## Cu2O (Pn-3m), (111) surface, 4.9 Å film
vdW-DF-cx results
theoretical E_gap: 0.80 eV
experiment: bulk Cu2O (Pn-3m): band gap = 2.1 eV (direct)

## Ca₂CrWO₈ (#119)
HSE03 results
theoretical E_gap: 3.88 eV

## 2H-germanium, (0001) face, 16.8 Å film, hydrogen-capped
HSE06 results
theoretical E_gap: 0.53 eV

## calcite calcium carbonate
PBE0@PBE results
theoretical E_gap: 8.03 eV

## CsK3Cl4 (R-3m), (11-20) surface, 4.6 Å film
WC results
theoretical E_gap: 5.21 eV

## Mg₂ZnO₃ (#71)
PBE+D3(BJ) results
theoretical E_gap: 2.57 eV

## palladium diphosphide (PdP₂) (#15), (001) face, 7.5 Å film
HSE06 results
remark: doubtful: the step to a band edge, which was taken from another method's bands, may not hold here
theoretical E_gap: 0.00 eV
experiment: bulk PdP2 (C2/c): band gap = 0.65 eV

## CdI2-type hafnium(IV) sulfide, two-dimensional crystal, 4 layers
HSE06 results
theoretical E_gap: 1.88 eV
experiment: bulk HfS2 (1T, CdI2-type, P-3m1): band gap = 1.99 eV (300 K, optical absorption)

## TaNbP2 (Pc)
HSE06 results
theoretical E_gap: 0.00 eV

## PtNiGe₂ (#31), (010) face, 16.7 Å film
GGA-PBE results
theoretical E_gap: 0.00 eV

## wolframite-type zinc tungsten oxide, (001) face, 7.5 Å film
GGA-PBE results
theoretical E_gap: 2.78 eV

## Hf2ZrS6 (C2/m)
HSE06@PBE results
theoretical E_gap: 1.71 eV

## Be₃CdS₃Se (#160), (112̄0) face, 5.4 Å film
HSE03 results
theoretical E_gap: 2.50 eV

## Cd6Te5Se (P31m)
SCAN results
theoretical E_gap: 0.81 eV

## TiC₂O₆ (#21)
HSE06 results
theoretical E_gap: 4.32 eV

## ordered Si₀.₅Ge₀.₅O₂ (#186)
LDA results
theoretical E_gap: 4.41 eV